{"compound": "PbCd3Se4", "space_group": "I-42m", "method": "r2SCAN", "static dielectric constant": 10.9}
{"compound": "tetragonal BrHg", "space_group": "I4/mmm, tetragonal", "method": "r²SCAN+D3(BJ)", "volume [Å³/atom]": 30.4, "observed": "volume = 30.00 Å³/atom (diffraction)"}
{"compound": "orthorhombic MoSi", "space_group": "Cmcm, orthorhombic", "method": "AM05", "volume [Å³/atom]": 13.8}
{"compound": "monoclinic Br2CdI2Pb", "space_group": "C2/m, monoclinic", "system": "sheared by +2.25% between the [010] and [001] axes", "method": "rVV10", "energy relative to the unstrained cell [meV/atom]": 0.617, "shear stress [GPa]": 0.243}